Computed values

h-scandium mononitride [#194] was studied in revPBE+D3(BJ)-ATM (remark: doubtful), where its static relative permittivity equals 30.1. As measured, ScN (Fm-3m) has a static permittivity of 29.5 (film, spectroscopic ellipsometry).